formula & space group & system & experiment & method & remark & result \\
\hline
monoclinic Al1 As1 Ga1 Sb1 & Cm, monoclinic & (010)-oriented surface, 10.5 Å thick film & - & DFT (PBE) & - & conduction band minimum below the vacuum level 4.01 eV \\
trigonal Hf1 S1 Se3 Zr1 & P3m1, trigonal & neutral antisite zirconium on the selenium sublattice (site 2 of 3), 24 atoms per supercell & - & HSE06 hybrid DFT & doubtful: the moment doesn't fit the electron count, so bands are partly filled on this k-mesh & calculated largest energy gap near the Fermi level 0.406 eV; calculated electronic gap between occupied and empty levels 0.000 eV; total magnetic moment per cell 1 μB; maximum local spin moment 0.134 μB \\
rutile titanium dioxide & - & (001)-oriented surface, 4.4 Å thick film & ionisation energy 7.36 eV (single crystal, (001) face, photoelectron spectroscopy) & DFT (PBEsol) & - & ionization potential 5.31 eV \\
defect stannite ZnIn2Se4 & I-42m & (101) surface, 15.7 Å film & - & DFT (PBE) & - & conduction band minimum below the vacuum level 4.87 eV \\